{"formula": "Fe3Sn", "sg": "P6_3/mmc, No. 194", "xc": "PBEsol", "lattice constant a [Å]": 5.350, "lattice constant c [Å]": 4.255, "experiment": "a = 5.462, c = 4.354 Å (powder X-ray diffraction)"}
{"formula": "chromium oxide trifluoride (CrOF3)", "sg": "P4_1, No. 76", "case": "vanadium dopant on a Cr site, 1 in 8", "xc": "BEEF-vdW", "calculated gap between filled and empty levels [eV]": 1.222}
{"formula": "Zr2TiV3N8", "sg": "Cm, No. 8", "xc": "r2SCAN+D3(BJ)", "formation energy [eV/atom]": -1.46}
{"formula": "rutile-type silicon dioxide", "case": "(100) face, 10.5 Å film", "xc": "BKS (force field)", "surface energy [J/m2]": 3.04, "experiment": "SiO2 (amorphous): mean surface energy 0.26 J/m² (296 K, total surface energy, anhydrous, heat of solution)"}
{"formula": "IrPTe", "sg": "Pca21", "case": "(010) surface, 12.1 Å film", "xc": "HISS", "remark": "doubtful: it includes the strain energy of another functional's geometry", "surface energy [J/m2]": 0.99}
{"formula": "ZrNbTe4", "sg": "P-3m1, No. 164", "case": "vanadium dopant on a Nb site, 1 in 4", "xc": "r2SCAN+rVV10", "density of states within about 0.4 eV of the Fermi level [states/eV per atom]": 0.402, "spin polarisation near the Fermi level [%]": 9.60, "net spin moment of the cell [μB]": 2.946, "largest spin moment on one atom [μB]": 2.209}
{"formula": "SrMg2Ti2O7", "sg": "Imm2, No. 44", "xc": "r²SCAN", "calculated widest gap near the Fermi level [eV]": 2.622, "calculated gap between filled and empty levels [eV]": 2.622}
{"formula": "ordered ScSe0.25S0.75", "sg": "Cmmm, No. 65", "case": "Br dopant on a S site (site 1 of 2), 1 in 12", "xc": "HSE06", "density of states within about 0.4 eV of the Fermi level [states/eV per atom]": 0.391}
{"formula": "ordered CuGa0.5Al0.5S2", "sg": "Fmm2, No. 42", "xc": "HSE06", "onset of strong absorption (10 per μm) [eV]": 3.888, "reflectance at 589 nm [%]": 18.18, "refractive index at 589 nm": 2.487, "extinction coefficient at 589 nm": 0.000, "refractive index at 193 nm": 2.977, "extinction coefficient at 193 nm": 1.516}
{"formula": "GdCuIn", "sg": "P-62m, No. 189", "xc": "r²SCAN", "remark": "doubtful: it relaxed to a cell whose proportions differ from the given one's by over 8%", "formation energy [eV/atom]": -0.46}
{"formula": "ordered Hf0.75Ti0.25S0.75Se1.25", "sg": "Pm, No. 6", "xc": "HSE06+D3(BJ)", "remark": "doubtful", "mean electron effective mass [m_e]": 0.57}
{"formula": "Sc6O5", "sg": "C2/m", "xc": "PBEsol", "bulk modulus [GPa]": 167}